In experiments on ZnF2 (P42/mnm), a = 4.72, c = 3.14 Å (rutile). With r²SCAN, we obtain for rutile ZnF2 [P42/mnm] a cell length a of 4.709 angstrom and a c of 3.130 angstrom.
In experiments on CsSnCl3 (Pm-3m), a = 5.589 Å (powder XRD). Calculations on cubic perovskite cesium tin trichloride with r2SCAN+D3 yield a cell length a of 5.535 angstrom.
Calculations on CuCd(SeO3)2 [P21/c] with PBE+D3 yield a cell length a of 7.577 angstrom, a length of lattice vector b of 10.517 angstrom, a c of 7.237 angstrom and an angle between the a and c axes of 93.96 deg.
Measurements on NaH (Fm-3m) find a = 4.88 Å (rock salt, X-ray diffraction). Calculations on NaCl-type sodium hydride with vdW-DF2 yield a cell length a of 4.808 angstrom.
Experiment gives Ti4Ni2O (Fd-3m) a = 11.3 Å (E9_3). With BLYP, we obtain for eta-Ti$_4$Ni$_2$O a cell length a of 11.455 angstrom.
In experiments on Sb2S3 (Pnma), a = 11.299, b = 3.828, c = 11.214 Å (173 K, diffraction, on the paper's own axes). With HSE06+D3, we obtain for stibnite (antimony sulfide) a cell length a of 11.036 angstrom, a length of lattice vector b of 3.795 angstrom and a c of 10.968 angstrom.
In experiments on LiVO2 (R-3m), a = 2.84, c = 14.7 Å (α-NaFeO2 type). With PBE+D3, we obtain for layered LiVO2 [R-3m] a cell length a of 2.823 angstrom and a c of 14.656 angstrom.
In the lab, LuH2 (Fm-3m) shows a = 5.036 Å (face-centred cubic (fluorite type), powder, X-ray diffraction refinement). With optB86b-vdW, we obtain for fluorite-type LuH2 [Fm-3m] a cell length a of 4.990 angstrom.
When ZnAl2O4 (Fd-3m) is measured, a = 8.062 Å (spinel). Calculations on zinc aluminate spinel with revPBE+D3 yield a cell length a of 8.115 angstrom.
With BEEF-vdW, we obtain for Heusler Ru$_2$TiSn a cell length a of 6.309 angstrom.
Experiment gives GdAs (Fm-3m) a = 5.86 Å (NaCl structure). With BEEF-vdW, we obtain for B1 gadolinium arsenide a cell length a of 5.938 angstrom.
Experiment gives EuOs4Sb12 (Im-3) a = 9.319 Å (filled skutterudite). Calculations on filled skutterudite EuOs$_4$Sb$_{12}$ with r2SCAN+D4 yield a cell length a of 9.340 angstrom.
In the lab, PbWO4 (I41/a) shows a = 5.445, c = 12.05 Å (scheelite). Calculations on scheelite-type PWO with LDA yield a cell length a of 5.399 angstrom and a c of 11.668 angstrom.
In the lab, ErPt2 (Fd-3m) shows a = 7.575 Å (diffraction). Calculations on ErPt$_2$ [#227] with r2SCANh yield a cell length a of 7.579 angstrom.
In experiments on CsTmZnTe3 (Cmcm), a = 4.347, b = 16.712, c = 11.516 Å (153 K, diffraction, on the paper's own axes). With r2SCAN+D3, we obtain for CsTmZnTe$_3$ [#63] a cell length a of 4.344 angstrom, a length of lattice vector b of 16.810 angstrom and a c of 11.511 angstrom.
In experiments on IrGe (Pnma), a = 5.611, b = 3.49, c = 6.281 Å (diffraction, on the paper's own axes). Calculations on IrGe [#62] with HSE06+D3 yield a cell length a of 5.610 angstrom, a length of lattice vector b of 3.301 angstrom and a c of 6.363 angstrom.
In experiments on Sc3In (P63/mmc), a = 6.421 Å (Ni3Sn type). With MS2, we obtain for hexagonal Sc3In [P63/mmc] a cell length a of 6.380 angstrom and a c of 5.211 angstrom.
Calculations on Ag$_2$VI$_3$O$_{11}$ [#61] with PBE0 yield a cell length a of 7.129 angstrom, a length of lattice vector b of 35.431 angstrom and a c of 8.047 angstrom.
Experiment gives YCu (Pm-3m) a = 3.477 Å (300 K). Calculations on CsCl-type YCu with HSE06+D3 yield a cell length a of 3.417 angstrom.
In the lab, TaCl4 (C2/m) shows a = 11.898, b = 6.775, c = 8.145 Å (diffraction cell quoted from ICSD 402406, on the paper's own axes). Calculations on tantalum tetrachloride [#12] with optB86b-vdW yield a cell length a of 11.768 angstrom, a length of lattice vector b of 6.764 angstrom, a c of 8.201 angstrom and an angle between the a and c axes of 131.75 deg.
Calculations on Hg7InS6Cl5 [P-1] with PBEsol yield a cell length a of 7.389 angstrom, a length of lattice vector b of 10.525 angstrom, a c of 13.734 angstrom, a unit-cell parameter α of 109.35 deg, an angle between the a and c axes of 105.27 deg and a lattice angle γ of 93.17 deg.
Experiment gives YTiO3 (Pnma) a = 5.692, b = 7.623, c = 5.343 Å (290 K, X-ray diffraction, on the paper's own axes). With LAK, we obtain for perovskite YTiO$_3$ [#62] a cell length a of 5.760 angstrom, a length of lattice vector b of 7.662 angstrom and a c of 5.361 angstrom.
When ScAl (Pm-3m) is measured, a = 3.388 Å. Calculations on B2 ScAl [#221] with r2SCAN0 yield a cell length a of 3.360 angstrom.
Experiment gives CeB4 (P4/mbm) a = 7.202, c = 4.093 Å (tetragonal). Calculations on cerium tetraboride [#127] with SCAN yield a cell length a of 7.154 angstrom and a c of 4.065 angstrom.